Simulation summary

* zinc-blende AlN: DFT-LDA Voigt–Reuss–Hill shear modulus 128.1 GPa, modulus of elasticity (Hill average) 317.7 GPa, second-order elastic constant C$_{11}$ 297.9 GPa, second-order elastic constant C$_{12}$ 156.2 GPa, second-order elastic constant C$_{44}$ 190.4 GPa, ν$_H$ 0.240 [observed: AlN (P63mc): shear modulus 131 GPa (ceramic, average over several tests, plate impact tests), Young's modulus 350 GPa (typical value), Poisson's ratio 0.237 (ceramic)]
* Pt$_7$Cu$_2$ [P$\bar{3}$1m, #162]: PET-OMAD-S (machine-learned potential) Voigt–Reuss–Hill shear modulus 72.15 GPa, modulus of elasticity (Hill average) 196.9 GPa, second-order elastic constant C$_{11}$ 379.1 GPa, second-order elastic constant C$_{12}$ 194.3 GPa, second-order elastic constant C$_{13}$ 171.0 GPa, second-order elastic constant C$_{33}$ 351.8 GPa
* ordered Y$_2$NiSi$_{0.5}$Ge$_{1.5}$ [Cm, #8]: PET-OMat-S (machine-learned potential) Voigt–Reuss–Hill shear modulus 55.66 GPa, modulus of elasticity (Hill average) 138.9 GPa, maximum zone-centre vibrational frequency of the computational cell 295.4 1/cm, excess enthalpy over a mechanical mixture of C2/m Y$_2$NiSi$_2$ and C2/m Y$_2$NiGe$_2$ 6.673 meV/atom, ν$_H$ 0.248, polycrystalline P-wave velocity 5.236 km/s
* Zn$_4$HfSn$_3$O$_{12}$ [P$\bar{1}$, #2]: MACE-MPA-0 (machine-learned potential) Voigt–Reuss–Hill shear modulus 80.75 GPa, modulus of elasticity (Hill average) 210.0 GPa, maximum zone-centre vibrational frequency of the computational cell 703.2 1/cm, ν$_H$ 0.300, polycrystalline P-wave velocity 6.295 km/s, transverse sound velocity v$_t$ of the polycrystalline aggregate 3.362 km/s
* InVO$_4$ [I4$_1$/a, #88]: DFT (PBEsol) Voigt–Reuss–Hill shear modulus 38.37 GPa, modulus of elasticity (Hill average) 106.6 GPa, second-order elastic constant C$_{11}$ 265.3 GPa, second-order elastic constant C$_{12}$ 150.3 GPa, second-order elastic constant C$_{13}$ 119.0 GPa, second-order elastic constant C$_{33}$ 183.5 GPa
* La$_3$YSb$_4$ [Cmmm, #65]: PET-OMat-S (machine-learned potential) Voigt–Reuss–Hill shear modulus 26.57 GPa, modulus of elasticity (Hill average) 67.93 GPa, ν$_H$ 0.278, polycrystalline P-wave velocity 3.767 km/s, transverse sound velocity v$_t$ of the polycrystalline aggregate 2.087 km/s, elastic Debye temperature θ$_D$ 214.1 K
* NbMn$_4$P$_2$ [P4$_2$/mnm, #136]: PET-OMat-S (machine-learned potential) Voigt–Reuss–Hill shear modulus 115.1 GPa, modulus of elasticity (Hill average) 291.3 GPa, second-order elastic constant C$_{11}$ 326.2 GPa, second-order elastic constant C$_{12}$ 145.2 GPa, second-order elastic constant C$_{13}$ 138.2 GPa, second-order elastic constant C$_{33}$ 372.7 GPa
* MgCu$_2$GeTe$_4$ [I$\bar{4}$2m, #121]: PET-OMAD-S (machine-learned potential) Voigt–Reuss–Hill shear modulus 17.65 GPa, modulus of elasticity (Hill average) 47.26 GPa, second-order elastic constant C$_{11}$ 64.28 GPa, second-order elastic constant C$_{12}$ 42.97 GPa, second-order elastic constant C$_{13}$ 41.19 GPa, second-order elastic constant C$_{33}$ 61.48 GPa
* Ga$_2$Al$_2$NP$_3$ [Cm, #8]: DFT (PBEsol) Voigt–Reuss–Hill shear modulus 56.66 GPa, modulus of elasticity (Hill average) 143.3 GPa, ν$_H$ 0.264, empirically estimated Vickers hardness 8.556 GPa, polycrystalline P-wave velocity 7.026 km/s
* Co$_3$Ni$_3$Cu [R3m, #160]: SevenNet-0 (machine-learned potential) Voigt–Reuss–Hill shear modulus 56.16 GPa, modulus of elasticity (Hill average) 152.7 GPa, second-order elastic constant C$_{11}$ 286.9 GPa, second-order elastic constant C$_{12}$ 149.0 GPa, second-order elastic constant C$_{13}$ 120.2 GPa, second-order elastic constant C$_{33}$ 283.3 GPa
* Au$_2$AsPO$_8$ [C2, #5]: r2SCAN meta-GGA Voigt–Reuss–Hill shear modulus 16.96 GPa, modulus of elasticity (Hill average) 42.97 GPa, excess enthalpy over a mechanical mixture of C2/c AuPO$_4$ and C2/c AuAsO$_4$ 4.224 meV/atom, ν$_H$ 0.267, polycrystalline P-wave velocity 3.003 km/s, transverse sound velocity v$_t$ of the polycrystalline aggregate 1.693 km/s
* TaMn$_2$Cr$_3$ [Amm2, #38]: PET-OMat-S (machine-learned potential) Voigt–Reuss–Hill shear modulus 102.0 GPa, modulus of elasticity (Hill average) 262.6 GPa, maximum zone-centre vibrational frequency of the computational cell 300.4 1/cm, excess enthalpy over a mechanical mixture of Cmmm TaCr$_5$ and Cmmm TaMn$_5$ -36.07 meV/atom, ν$_H$ 0.287, polycrystalline P-wave velocity 5.865 km/s
* ordered Ge$_{0.5}$Sn$_{0.5}$Se$_{0.125}$S$_{0.375}$Te$_{0.5}$ [Pm, #6]: PET-OMAD-S (machine-learned potential) Voigt–Reuss–Hill shear modulus 20.69 GPa, modulus of elasticity (Hill average) 52.99 GPa, maximum zone-centre vibrational frequency of the computational cell 212.4 1/cm, excess enthalpy over a mechanical mixture of R3m GeSnSTe and R3m GeSnSeTe 1.708 meV/atom, ν$_H$ 0.281, polycrystalline P-wave velocity 3.378 km/s
* Ti3Cu6Al [Amm2]: PET-OMat-S (machine-learned potential) Voigt–Reuss–Hill shear modulus 43.03 GPa, modulus of elasticity (Hill average) 116.2 GPa, ν$_H$ 0.351
* wurtzite HgSe [P63mc]: Stillinger-Weber (force field) Voigt–Reuss–Hill shear modulus 18.83 GPa, modulus of elasticity (Hill average) 50.37 GPa, second-order elastic constant C$_{11}$ 78.13 GPa, second-order elastic constant C$_{12}$ 40.25 GPa, second-order elastic constant C$_{13}$ 36.43 GPa, second-order elastic constant C$_{33}$ 81.95 GPa [observed: HgSe (F-43m): shear modulus 14.8 GPa (isotropic average of measured elastic constants)]
* ordered Hf$_{0.5}$Zr$_{0.5}$Au [P4mm, #99]: PET-OMat-S (machine-learned potential) Voigt–Reuss–Hill shear modulus 62.86 GPa, modulus of elasticity (Hill average) 162.9 GPa, second-order elastic constant C$_{11}$ 182.6 GPa, second-order elastic constant C$_{12}$ 118.9 GPa, second-order elastic constant C$_{13}$ 99.49 GPa, second-order elastic constant C$_{33}$ 195.2 GPa
* ordered TiTa$_{1.5}$Nb$_{0.5}$Mo$_5$ [Pmmm, #47]: MACE-MPA-0 (machine-learned potential) Voigt–Reuss–Hill shear modulus 77.41 GPa, modulus of elasticity (Hill average) 210.3 GPa, maximum zone-centre vibrational frequency of the computational cell 249.6 1/cm, excess enthalpy over a mechanical mixture of I4/mmm TiTa$_2$Mo$_5$ and I4/mmm TiNb$_2$Mo$_5$ 0.528 meV/atom, ν$_H$ 0.358, polycrystalline P-wave velocity 5.720 km/s
* TiCu2 [P6/mmm]: PET-OMat-S (machine-learned potential) Voigt–Reuss–Hill shear modulus 60.93 GPa, modulus of elasticity (Hill average) 159.1 GPa, second-order elastic constant C$_{11}$ 245.6 GPa, second-order elastic constant C$_{12}$ 97.45 GPa, second-order elastic constant C$_{13}$ 65.31 GPa, second-order elastic constant C$_{33}$ 280.0 GPa
* ordered Ca$_3$Sn$_{0.25}$Si$_{0.75}$O [Im$\bar{3}$m, #229]: MACE-MPA-0 (machine-learned potential) Voigt–Reuss–Hill shear modulus 37.98 GPa, modulus of elasticity (Hill average) 92.76 GPa, maximum zone-centre vibrational frequency of the computational cell 343.4 1/cm, ν$_H$ 0.221, polycrystalline P-wave velocity 6.138 km/s, transverse sound velocity v$_t$ of the polycrystalline aggregate 3.673 km/s
* AlSI [Pmn21]: HSE06+D3(BJ) Voigt–Reuss–Hill shear modulus 14.13 GPa, modulus of elasticity (Hill average) 34.76 GPa, ν$_H$ 0.230
* Pt$_5$In$_3$ [Pbam, #55]: PET-OMat-S (machine-learned potential) Voigt–Reuss–Hill shear modulus 47.36 GPa, modulus of elasticity (Hill average) 129.3 GPa, maximum zone-centre vibrational frequency of the computational cell 180.3 1/cm, ν$_H$ 0.366, polycrystalline P-wave velocity 3.764 km/s, transverse sound velocity v$_t$ of the polycrystalline aggregate 1.732 km/s
* ordered Rb$_{0.5}$Li$_{0.5}$Br [Immm, #71]: DFT (PBEsol) Voigt–Reuss–Hill shear modulus 5.51 GPa, modulus of elasticity (Hill average) 14.90 GPa, ν$_H$ 0.352, polycrystalline P-wave velocity 2.652 km/s, transverse sound velocity v$_t$ of the polycrystalline aggregate 1.268 km/s
* SnPb$_5$SeTe$_3$S$_2$ [Pm, #6]: PET-OMat-S (machine-learned potential) Voigt–Reuss–Hill shear modulus 13.34 GPa, modulus of elasticity (Hill average) 34.35 GPa, maximum zone-centre vibrational frequency of the computational cell 191.8 1/cm, excess enthalpy over a mechanical mixture of Pm SnPb$_5$SeTe$_5$ and Pm SnPb$_5$SeS$_5$ 29.20 meV/atom, ν$_H$ 0.288, polycrystalline P-wave velocity 2.519 km/s
* Na$_3$TeH [Pm$\bar{3}$m, #221]: r2SCAN meta-GGA Voigt–Reuss–Hill shear modulus 20.48 GPa, modulus of elasticity (Hill average) 48.73 GPa, second-order elastic constant C$_{11}$ 52.49 GPa, second-order elastic constant C$_{12}$ 13.01 GPa, second-order elastic constant C$_{44}$ 20.99 GPa, ν$_H$ 0.190
* RuCuAl$_4$ [P4/nbm, #125]: PET-OMAD-S (machine-learned potential) Voigt–Reuss–Hill shear modulus 26.30 GPa, modulus of elasticity (Hill average) 72.04 GPa, second-order elastic constant C$_{11}$ 126.1 GPa, second-order elastic constant C$_{12}$ 115.9 GPa, second-order elastic constant C$_{13}$ 46.19 GPa, second-order elastic constant C$_{33}$ 163.3 GPa
* Be2Si2As3P [C2]: MACE-MPA-0+D3(BJ) (machine-learned potential) Voigt–Reuss–Hill shear modulus 48.00 GPa, modulus of elasticity (Hill average) 122.9 GPa, maximum zone-centre vibrational frequency of the computational cell 581.5 1/cm, excess enthalpy over a mechanical mixture of I$\bar{4}$2d BeSiP$_2$ and I$\bar{4}$2d BeSiAs$_2$ -0.106 meV/atom, ν$_H$ 0.280, polycrystalline P-wave velocity 6.424 km/s
* Na$_2$PdH$_6$ [Fm$\bar{3}$m, #225]: PET-OMat-S (machine-learned potential) Voigt–Reuss–Hill shear modulus 13.85 GPa, modulus of elasticity (Hill average) 34.37 GPa, second-order elastic constant C$_{11}$ 39.55 GPa, second-order elastic constant C$_{12}$ 13.37 GPa, second-order elastic constant C$_{44}$ 14.38 GPa, ν$_H$ 0.241
* Ba$_4$SiCl$_4$ [C2/m, #12]: DFT (PBEsol) Voigt–Reuss–Hill shear modulus 7.91 GPa, modulus of elasticity (Hill average) 20.83 GPa, ν$_H$ 0.316, polycrystalline P-wave velocity 2.921 km/s, transverse sound velocity v$_t$ of the polycrystalline aggregate 1.516 km/s
* Ta$_2$Nb$_4$VN$_7$ [P$\bar{6}$m2, #187]: DFT (PBEsol) Voigt–Reuss–Hill shear modulus 235.7 GPa, modulus of elasticity (Hill average) 575.4 GPa, second-order elastic constant C$_{11}$ 621.8 GPa, second-order elastic constant C$_{12}$ 214.1 GPa, second-order elastic constant C$_{13}$ 151.2 GPa
* SrCa$_5$Pt$_3$Li$_3$ [Cm, #8]: PET-OMat-S (machine-learned potential) Voigt–Reuss–Hill shear modulus 13.41 GPa, modulus of elasticity (Hill average) 33.93 GPa, maximum zone-centre vibrational frequency of the computational cell 436.7 1/cm, excess enthalpy over a mechanical mixture of R3m Sr$_2$PtLi and R3m Ca$_2$PtLi 1.672 meV/atom, ν$_H$ 0.265, polycrystalline P-wave velocity 3.109 km/s
* Zr$_3$Rh$_2$AuAl$_3$ [P$\bar{6}$2m, #189]: PET-MAD-S 1.6 (machine-learned potential) Voigt–Reuss–Hill shear modulus 61.80 GPa, modulus of elasticity (Hill average) 162.2 GPa, second-order elastic constant C$_{11}$ 232.8 GPa, second-order elastic constant C$_{12}$ 85.23 GPa, second-order elastic constant C$_{13}$ 126.6 GPa, second-order elastic constant C$_{33}$ 162.8 GPa
* Pt5Ge2 [C2/c]: PET-MAD-S 1.6 (machine-learned potential) (remark: doubtful) Voigt–Reuss–Hill shear modulus 48.48 GPa, modulus of elasticity (Hill average) 134.4 GPa, ν$_H$ 0.386, polycrystalline P-wave velocity 3.967 km/s, transverse sound velocity v$_t$ of the polycrystalline aggregate 1.708 km/s, elastic Debye temperature θ$_D$ 228.0 K